CdH2O2, 2D sheet; HSE06@PBE; calculated band gap: 3.9 eV
CdCl2 (space group P-3m1); GW (G0W0 from PBE); calculated band gap: 5.4 eV; vs experiment: CdCl2 (R-3m): band gap 6.4 eV (single crystal, near-normal-incidence reflectance)
AgCuMg2 (space group P4/mmm, tetragonal); PBE+D3; calculated band gap: 0.0 eV
AlB3N4 (space group P3m1, trigonal); GW (G0W0 from PBE); calculated band gap: 5.0 eV
AlGa3P3Sb (space group R3m, rhombohedral); GGA-PBEsol; calculated band gap: 0.4 eV
MoTeO6 (space group Pmn21), -1.5% biaxial strain in the (010) plane; rev-vdW-DF2; calculated band gap: 0.0 eV
Au3Rb3Sb2 (space group R-3m, rhombohedral), -2.25% uniaxial strain along [0001], other dimensions held; HSE06@PBE; calculated band gap: 1.6 eV
Hf3S4Se2 (space group Cm, monoclinic); GGA-PBE; calculated band gap: 0.7 eV
O2Si (space group C2, monoclinic), -1% uniaxial strain along [010]; GGA-PBEsol; calculated band gap: 5.8 eV; vs experiment: unstrained O2Si (amorphous, fused silica): band gap 9.0 eV (298 K)
InTe (space group R3m, rhombohedral); GLLB-SC; calculated band gap: 0.6 eV; vs experiment: InTe (tetragonal TlSe-type, I4/mcm): band gap 0.4 eV (77 K, scanning tunnelling spectroscopy)
ZnAl (space group R-3m), on the lattice of CdAl; r²SCAN; calculated band gap: 0.0 eV
Nb3Ni4Si4W (space group Pm, monoclinic), -1.6% biaxial strain in the (001) plane; GGA-PBEsol; calculated band gap: 0.0 eV
CsI (space group Fm-3m, cubic), +1.5% biaxial strain in the (001) plane; HSE06@PBE; calculated band gap: 4.9 eV; vs experiment: unstrained CsI (Pm-3m): band gap 6.2 eV
Co2O8ReW (space group P2, monoclinic); GGA-PBE; calculated band gap: 0.0 eV
MgGeTi2O6 (space group R3), +3% biaxial strain in the (11-20) plane; GLLB-SC; calculated band gap: 2.7 eV
Ge4Si3C (space group Pm); rev-vdW-DF2; calculated band gap: 0.0 eV
Ba2MgO6Te (space group Fm-3m, cubic); HSE; calculated band gap: 3.5 eV
HfSiO4 (space group F-43m), on the lattice of TiSiO4; DFT-LDA; calculated band gap: 4.9 eV; vs experiment: unstrained HfSiO4 (amorphous): band gap 6.0 eV
Cl4Hf (space group P2/c, monoclinic); optB88-vdW; calculated band gap: 3.8 eV
CdSnTe2 (space group R3m, rhombohedral), +4.5% shear strain between [1-100] and [11-20]; HSE06@PBE (remark: doubtful: the step to a band edge, which was taken from another method's bands, may not hold here); calculated band gap: 0.4 eV
C2Si3Sn (space group P3m1, trigonal), +1.2% biaxial strain in the (0001) plane; GGA-PBE; calculated band gap: 0.0 eV
AsGaInP (space group R3m, rhombohedral), +1.5% biaxial strain in the (0001) plane; GW (G0W0 from PBEsol) (remark: doubtful: the gap is so narrow that the bands may be crossed or inverted); calculated band gap: 0.1 eV
NbO5Ta (space group Pm, monoclinic), +3% biaxial strain in the (001) plane; GW (G0W0 from PBE); calculated band gap: 2.5 eV
HfO6Pb2Zr (space group P4mm, tetragonal); HSE06@PBE; calculated band gap: 3.2 eV